Calculated properties

MACE-MPA-0 (machine-learned potential) run on AuCuSn2(010) surface (Pnnm, No. 58), 10.9 Å thick film finished: surface energy = 0.5 J m-2
r2SCAN run on InO6Sc2Y (R3, No. 146) finished: calculated widest DOS gap near the Fermi level E_F = 4.556 eV, calculated E_LUMO − E_HOMO = 4.556 eV
rev-vdW-DF2 run on Ge4Se3S (R3m) finished: calculated density = 5.132 g/cc, mean nearest-neighbour (NN) spacing = 2.588 Å, a-axis lattice constant = 7.847 Å, unit-cell parameter c = 10.19 Å, mean separation ⟨d⟩ between selenium and its 3 closest neighbors = 2.690 Å, mean separation ⟨d⟩ between sulfur and its 3 closest neighbors = 2.520 Å
r2SCAN run on Li3Pb (Fm-3m, No. 225), Bi-on-Pb substitution, 1 of 8 replaced (remark: doubtful: it includes the strain energy of another functional's geometry) finished: substitutional energy = -0.8 eV
r2SCAN run on Ta2O5 (Cmmm), Ge substituting for Ta, under +0.8% of biaxial strain in the (001) plane, 1 in 12 finished: calculated widest DOS gap near the Fermi level E_F = 2.808 eV, calculated E_LUMO − E_HOMO = 0.000 eV [experiment: undoped Ta2O5 (phase not stated): band gap = 3.9 eV]
HSE06@PBE run on Al2AsGaSb2(100) surface (Imm2, No. 44), 6.4 Å thick film finished: electron affinity = 4.6 eV
LDA run on Ag3NbS4 (P-43m, No. 215) finished: cell volume per atom = 25 Å³ per atom
revTPSS run on AlAsGa3P3 (R3m, No. 160), neutral As vacancy, 32-atom supercell, referenced to the pure elements (remark: doubtful: it includes the strain energy of another functional's geometry) finished: ΔE_f = 3.5 eV
PBEsol+D3(BJ) run on AsCl2PSn2 (Pm, No. 6), sheet, 2 ML finished: calculated band gap = 0.5 eV
PBE+D3(BJ) run on ordered W0.25Mo0.75S2 (P-6m2, No. 187) finished: second-order elastic constant C13 = 10.85 GPa, second-order elastic constant C33 = 65.62 GPa, second-order elastic constant C44 = 21.22 GPa
r2SCAN run on CoNiSi2, (110) film, ~9 Å thick ({110} of the parent tetragonal lattice), outermost Co replaced by Au finished: work function φ = 4.8 eV
PBEsol run on aluminum(III) oxide(11-20) surface (R3m, No. 160), 7.5 Å thick film finished: surface energy = 1.7 J m-2 [experiment: Al2O3 (phase not stated): mean surface energy = 0.905 J/m² (face)]
PBEsol run on OS3Zn4 (P3m1, No. 156) finished: calculated density = 4.498 g/cc, mean nearest-neighbour (NN) spacing = 2.182 Å, a-axis lattice constant = 3.660 Å, unit-cell parameter c = 11.89 Å, mean separation ⟨d⟩ between oxygen and its 4 closest neighbors = 2.110 Å, mean separation ⟨d⟩ between sulfur and its 4 closest neighbors = 2.286 Å
r2SCAN run on LiBO2 (P21/c), (010) surface, 6.6 Å film finished: ionization potential (IP) = 6.7 eV
PBEsol run on tetragonal lanthanum carbide(100) surface, 7.8 Å thick film finished: surface energy = 1.2 J m-2
PBE run on TiSi2-type titanium digermanide(010) surface, 10.7 Å thick film finished: surface energy = 1.3 J m-2
PBE+D3(BJ) run on HfSnS2Se2 (P2/m), sheet, 1 layer finished: mean nearest-neighbour (NN) spacing = 2.602 Å, distance between the outermost atomic planes = 3.297 Å, a-axis lattice constant = 3.661 Å, cell parameter along the b axis = 6.497 Å
WC run on orthorhombic platinum monosilicide (Pnma, No. 62) (remark: doubtful: it includes the strain energy of another functional's geometry) finished: ΔE_f = -0.7 eV per atom [experiment: formation enthalpy = -120 kJ/mol (298.15 K)]
PET-OMat-S+D3(BJ) (machine-learned potential) run on Sn2GeSSe5 (Cm), sheet, 2 layers finished: energy of cleavage = 0.4 J m-2
PBE run on ordered Ta0.5Nb0.5Co2 (F-43m, No. 216), neutral Ta on the Co site, 24-atom simulation cell (remark: doubtful) finished: net magnetic moment of the simulation cell (spin only) = 0.029 μB
r2SCAN+D3(BJ) run on ordered In0.25Ga0.75S (P3m1, No. 156), I-on-S substitution (site 3 of 4), 1 of 16 replaced finished: net magnetic moment of the simulation cell (spin only) = 0.998 μB, largest single-site spin moment (m_max) = 0.090 μB
rev-vdW-DF2 run on orthorhombic GeS (Pnma), sheet, 3 layers finished: mean nearest-neighbour (NN) spacing = 2.446 Å, distance between the outermost atomic planes = 13.15 Å, average interlayer distance d = 5.265 Å
WC run on niobium(II) sulfide(11-20) surface (P-6m2, No. 187), 6.5 Å thick film finished: work function φ = 4.0 eV
r2SCAN run on ε-AuSn2(100) surface, 7.1 Å thick film finished: density of electronic states g(E) within roughly 0.2 eV on either side of the Fermi level = 0.424 states/eV per atom